Computed values

vdW-DF-C09 gives ordered AlP0.6As0.4 [R3m, No. 160] (on the lattice of Ga5P3As2) an effective mass of electrons of 0.32 m0. HSE06 gives As3 Ga2 In1 [C222_1, No. 20] (remark: doubtful: it includes the strain energy of another functional's geometry) a total-energy difference E − E(ordered I-4m2) of -5.661 meV/atom. PBEsol predicts that MgZnSe2 [R-3m] (-1% uniaxial strain along [0001]) (remark: doubtful: the gap is so narrow that the bands may be inverted) has an effective mass of electrons of 0.21 m0. SevenNet-l3i5 (machine-learned potential) predicts that LaZnSbO [P4/nmm] has a heat of formation of -1.77 eV/atom. PBE predicts that Si3CGe2 [Imm2] has an average volume per atom of 17.4 Å3/atom. PBE predicts that Cu5 Pt1 [R-3m, No. 166] has a heat of formation of 0.32 eV/atom. PBEsol predicts that MnPtNiIn [F-43m] has a net magnetic moment μ of 1.05 μB per atom. PBE gives Bi1 Ga2 In1 O6 [R3, No. 146] (+3.6% shear strain between [1-100] and [0001]) (remark: doubtful) a directionally averaged hole effective mass (harmonic mean) of 2.146 m0. LDA gives ordered CsCl0.5Br0.5 [P4/mmm, No. 123] (+3.6% biaxial strain in the (001) plane) a lowest optical-branch frequency at the BZ center (negative for an imaginary mode) of 34.99 cm^-1. PBEsol gives lithium zinc phosphide (LiZnP) [F-43m, No. 216] an average volume per atom of 15.2 Å3/atom. As measured, it has a volume of 16.08 Å³/atom (diffraction). SevenNet-l3i5 (machine-learned potential) gives α-GeTe [R3m] (at 4.5 GPa) a lowest optical-branch frequency at the BZ center (negative for an imaginary mode) of 43.16 cm^-1. MACE-MPA-0 (machine-learned potential) predicts that Be1 Se1 Te1 Zn1 [P3m1, No. 156] (-1.5% biaxial strain in the (0001) plane) has a ΔE vs. the undeformed cell of 3.876 meV/atom and a ⟨σ_∥⟩ (tension positive) of -1.798 GPa. PBE gives elemental iron (Fe) [I4/mmm, No. 139] (-1.6% uniaxial strain along [100]) a c-axis lattice parameter of 3.701 angstrom, a ρ_calc of 8.717 g/cm³, a mean NN distance of 2.379 angstrom, a shortest center-to-vertex distance in the Fe coordination polyhedron of 2.379 angstrom, a distance from iron to the furthest atom in its first coordination sphere of 2.510 angstrom and a mean transverse normal strain of 0.281 %. In experiments on unstrained Fe (α, Im-3m), the density is 7.87 g/cm³. LDA predicts that Cu1 Pt3 [Cmmm, No. 65] has a computed bandgap of 0.00 eV. r2SCAN gives As1 B2 Bi2 In1 [Cm, No. 8] an average nearest-neighbor distance at the 4-coordinate B site of 2.299 angstrom. r2SCAN gives ordered Ta0.8Nb0.2N [P-6m2, No. 187] a density of electronic states g(E) within roughly 0.2 eV on either side of the Fermi level of 0.031 states/eV per atom.